DFT results

In3GaO6 [R3] by DFT (LDA) -> computed widest DOS gap near the Fermi level E_F 1.229 eV, computed energy gap between occupied and unoccupied states 1.229 eV
HgNa4P2 [R-3m, no. 166] by DFT (r2SCAN) -> lattice parameter a 4.966 angstrom, c-axis length 25.52 angstrom [expt.: a = 5.008, c = 25.447 Å (diffraction)]
NiAl (nickel monoaluminide), film with its surfaces parallel to the (110) planes, about 12 Å thick by AM05 -> vacuum work function 4.78 eV
TaZrC2 [R-3m, no. 166], tungsten substituting for tantalum, 25% W by DFT (r2SCAN) -> DOS within ~0.4 eV of E_F 0.283 states/eV per atom
SnZr3 [Fm-3m, no. 225], neutral vacant tin site, 32-atom cell, Zr-rich by DFT-PBEsol -> formation energy E_f 2.63 eV
Ba2YTaO6 (barium yttrium tantalate) [Fm-3m, no. 225] by MACE-MPA-0 (machine-learned potential) -> V/N 15.6 Å³/atom
bcc indium metal, (111) facet, 18.7 Å film by PET-OMAD-S (machine-learned potential) -> surface energy σ 0.47 J/m2 [expt.: In (I4/mmm): mean surface energy 0.63 J/m² (generally measured just below the melting point)]
AlTaO4 (aluminum orthotantalate) [I41md, no. 109] by HSE06@PBE -> computed band gap 4.58 eV